With rev-vdW-DF2, we obtain for CaB2F8 (P-3m1) (-0.8% biaxial strain in the (0001) plane) an average electron effective mass of 0.73 m_0.
With rVV10, we obtain for Pt3VS8 (C2/m, No. 12) a heat of formation of -0.55 eV/atom.
With r²SCAN, we obtain for PtFe4Mn4 (I4/mmm, No. 139) a net magnetic moment μ of 2.04 μB per atom.
Calculations on Au3InSn2 (P4mm) with vdW-DF-C09 yield a near-Fermi-level density of states (DOS, window half-width ≈ 0.2 eV) of 0.453 states/eV per atom.
Calculations on hcp Fe (P63/mmc) with r²SCAN+rVV10 yield a theoretical VBM–CBM gap of 0.00 eV. In experiments on Fe (Im-3m), the band gap is 0 eV (a metal, no gap).
Calculations on GaNb4C2As (P-6m2, No. 187) (at 3 GPa) with LDA yield a near-Fermi-level density of states (DOS, window half-width ≈ 0.2 eV) of 0.346 states/eV per atom.
With MACE-MPA-0 (machine-learned potential), we obtain for A15 SnNb3 (Pm-3n, No. 223) (+1.6% uniaxial strain along [001]) a total energy per atom referenced to zero strain of 2.632 meV/atom and a stress along the uniaxial loading direction (positive for tension) of 2.768 GPa.
Calculations on Ga3InBAs5 (R3m, No. 160) (at 2 GPa) with r²SCAN yield an a-axis lattice constant of 3.919 Å, a c-axis lattice parameter of 48.55 Å, a density of 5.473 g/cc, a mean nearest-neighbour distance of 2.346 Å, a smallest first-neighbour distance of gallium of 2.407 Å and a longest Ga–neighbour distance in the first coordination sphere of 2.430 Å.
Calculations on RuPt2CoFe6 (P4mm, No. 99) with PBEsol yield a net magnetic moment μ of 1.70 μB per atom.
Calculations on PtVS3Se (P3m1, No. 156) (spins alternating (10-10) planes) with TM yield a net magnetic moment μ of 0.00 μB per atom.
Calculations on wurtzite-derived Mg2PN3 (+2.4% biaxial strain in the (100) plane, other dimensions held) with SCAN yield a hole conductivity effective mass (directional harmonic mean) of 1.196 m_0.
Calculations on Al5Rh4Ti (P4/mmm, No. 123) (-0.75% biaxial strain in the (001) plane) with PET-OMat-S (machine-learned potential) yield a cell volume per atom of 14.0 Å^3/atom.
Calculations on RhLuLiSb (F-43m, No. 216) (on the lattice of LiScRhSb) with r²SCAN yield a bulk modulus of 143 GPa.
With optB88-vdW, we obtain for C22H12N2O2S (P-1, No. 2) a theoretical VBM–CBM gap of 0.97 eV.
With PBEsol, we obtain for an atomically thin sheet of ordered PbS0.5Se0.5 (remark: doubtful) an electron affinity of 3.08 eV.
With HSE06, we obtain for ordered HgS0.25Se0.5Te0.25 (P-4m2, No. 115) a theoretical VBM–CBM gap of 0.00 eV.